DFT results

FeNi7 [Fm-3m] by r²SCAN => volume 10.7 Å³ per atom
ZnCrP2O7 [P21/c] by r2SCAN+U => calculated least direct gap 2.19 eV
ScHf4N4 [I4/m] by r²SCAN => density 11.68 g/cm³, energy above competing phases 73 meV/atom, cohesive energy 7.21 eV/atom, states at Fermi level 0.32 per eV per atom
Ti3C2As [P63/mmc] by r2SCAN with the coupling to phonons => Sommerfeld coefficient γ in r2SCAN, with any correction for spin-orbit coupling 17.56 mJ/(mol K²)
HgGa4As4Se [R3m] by r2SCAN+rVV10 => net moment 0.00 μB per atom
Ga5As3Se3 [Pmm2] by r²SCAN => electronic permittivity by r2SCAN 8.91
Ba2CuScO4 [P4/mmm] by r²SCAN => bulk modulus 97 GPa
BiScO3 [C2/c] by r2SCAN+rVV10 => net moment 0.00 μB per atom
Ga2Se2S [Imm2] by rev-vdW-DF2 => net moment 0.00 μB per atom
Na2Ca3I8 [C2/m] by HSE => calculated band gap 4.94 eV
Tb2H4Se [R-3m] by r²SCAN => electronic permittivity by r2SCAN 7.35
ilmenite NaSbO3 [R-3] by optB86b-vdW => volume 13.2 Å³ per atom [expt.: volume 12.92 Å³/atom (diffraction)]
Ca4GeO6 [R-3c] by HSE => lattice thermal conductivity along a at 300 K by the Boltzmann equation in HSE06 4.16 W/(m K), lattice thermal conductivity along b at 300 K by the Boltzmann equation in HSE06 4.16 W/(m K), lattice thermal conductivity along c at 300 K by the Boltzmann equation in HSE06 6.25 W/(m K), free path beyond which half of the heat is carried at 300 K by the Boltzmann equation in HSE06 16.7 nm, mean lattice thermal conductivity with one isotope of each element at 300 K by the Boltzmann equation in HSE06 4.90 W/(m K), share of the heat-carrying phonons' scattering that is by four-phonon collisions at 300 K by the Boltzmann equation in HSE06 7.4 %
Ni3TeSe [P21/m] by r2SCAN+rVV10 => width of the hyperbolic range of photon energy 0.00 eV, chroma C* 14, lightness L* 77, redness a* 5, yellowness b* 13, least plasma energy over polarisations 2.41 eV
aragonite-type PrBO3 by HSE (remark: 4f levels left out) => calculated least direct gap 6.38 eV
Sc2ZrN2 [Immm] by r²SCAN => volume 14.2 Å³ per atom